Computed values

1. Ba$_{3}$Sb$_{2}$O (Pbam), (110) facet, Ba-terminated, with O beneath, from the bulk band edges: DFT-HSE06 IP 3.64 eV
2. Cs2RbFe(CN)6 (P21/c), (010) surface, ending in N (out of CN2) over CN (out of CN2), C, Cs, N, C, RbFe, C, N, Cs, C, CN2, CN2 and C, from the bulk band edges: DFT-r2SCAN IP 6.68 eV
3. Ba$_{2}$CaO$_{2}$F$_{2}$ (I4/mmm), (101) facet, F-terminated, with Ba beneath, from the bulk band edges: DFT-HSE06 IP 4.20 eV
4. Bi$_{5}$Nb$_{3}$O$_{15}$ (Pnc2), (100) facet, terminated by a half layer of Bi, with 2 O beneath, from the bulk band edges: r²SCAN+rVV10 IP 4.91 eV
5. GaAlO$_{3}$ (Pna2$_{1}$), (010) facet, terminated by 2 O, with Ga beneath, from the bulk band edges: DFT-r2SCAN IP 8.30 eV
6. GaAl(BO$_{3}$)$_{2}$ (R$\bar{3}$), (10$\bar{1}$1) facet, terminated by a half layer of Ga, with O beneath, from the bulk band edges: DFT-r2SCAN IP 9.17 eV
7. InGeS3 (C2/m), (20-1) surface, ending in S over InS, from the bulk band edges: r²SCAN+rVV10 IP 5.74 eV
8. Pr4N2Te3 (Pnma), (101) surface, ending in 2 Te over Te, from the bulk band edges: r²SCAN+rVV10 (remark: 4f levels left out) IP 4.32 eV
9. spinel ZnGa$_{2}$O$_{4}$ (Fd$\bar{3}$m), (100) facet, terminated by a half layer of Zn, with 2 O beneath, from the bulk band edges: DFT-HSE06 IP 7.55 eV
10. ScPSe2S2 (P-1), (001) surface, ending in S over Se, from the bulk band edges: DFT-HSE06 IP 6.71 eV
11. Lu$_{3}$CuO$_{6}$ (P$\bar{1}$), (1$\bar{1}$0) facet, O-terminated, with O and O beneath, from the bulk band edges: DFT-r2SCAN IP 6.17 eV
12. HfTi$_{2}$Pd$_{4}$Sb$_{4}$ (I$\bar{4}$2m), (001) facet, terminated by a half layer of Pd, with HfSb$_{2}$ beneath, from the bulk band edges: DFT-r2SCAN IP 4.61 eV
13. SmBS$_{3}$ (Pna2$_{1}$), (110) facet, B-terminated, with 2 S beneath, from the bulk band edges: DFT-r2SCAN (remark: 4f levels left out) IP 6.57 eV
14. half-Heusler TiPtGe (F$\bar{4}$3m), (100) facet, Pt-terminated, with TiGe beneath, from the bulk band edges: DFT-HSE06 IP 5.29 eV
15. baddeleyite-type TiO2 (P21/c), (001) surface, ending in O over O and Ti, from the bulk band edges: DFT-HSE06 IP 8.58 eV; vs experiment: TiO2 (P42/mnm): ionisation energy 7.36 eV (single crystal, (001) face, photoelectron spectroscopy)
16. MoSi$_{2}$O$_{6}$ (C2/c), (11$\bar{1}$) facet, O-terminated, with Si beneath, from the bulk band edges: DFT-HSE06 IP 7.54 eV
17. BaCoN$_{3}$ (C2/m), (001) facet, N-terminated, with N beneath, from the bulk band edges: DFT-r2SCAN IP 4.28 eV
18. Bi$_{3}$GaO$_{6}$ (Cmc2$_{1}$), (130) facet, O-terminated, with Bi$_{2}$O beneath, from the bulk band edges: DFT-HSE06 IP 6.03 eV
19. Y$_{3}$AlO$_{6}$ (R$\bar{3}$), (11$\bar{2}$0) facet, terminated by a half layer of O, with Y beneath, from the bulk band edges: DFT-HSE06 IP 6.13 eV
20. MgCdTe$_{2}$ (Amm2), (001) facet, terminated by a half layer of Mg, with Te beneath, from the bulk band edges: DFT-HSE06 IP 6.40 eV
21. tetragonal BaCu$_{2}$S$_{2}$, (103) facet, Cu-terminated, with S beneath, from the bulk band edges: DFT-r2SCAN IP 3.89 eV
22. Na$_{2}$CuV$_{2}$O$_{4}$F$_{6}$·2H$_{2}$O (P2$_{1}$/c), (001) facet, H-terminated, with H and O beneath, from the bulk band edges: DFT-r2SCAN IP 5.80 eV
23. Ba$_{2}$HfSnO$_{6}$ (Fm$\bar{3}$m), (100) facet, HfSnO$_{4}$-terminated, with Ba$_{2}$O$_{2}$ beneath, from the bulk band edges: DFT-HSE06 IP 6.68 eV
24. Ba3TaAs3O (Pnma), (001) surface, ending in Ba3As over 2 As, from the bulk band edges: r²SCAN+rVV10 IP 3.41 eV